r2SCAN+rVV10 predicts that Ta2OsIrSnSb (R3m) has a mean atomic volume of 19.6 Å3/atom.
DFT (r2SCAN) predicts that Cs2AuPO4 (C2/m) has a mean atomic volume of 25.2 Å3/atom.
DFT (PBEsol) gives Ta2Ca2O6F (Fd-3m) a mean atomic volume of 12.3 Å3/atom. Experiment gives it a volume of 12.86 Å³/atom (diffraction).
r2SCAN+rVV10 gives ZnRu4Ta2Si (P4/mmm) a mean atomic volume of 14.1 Å3/atom.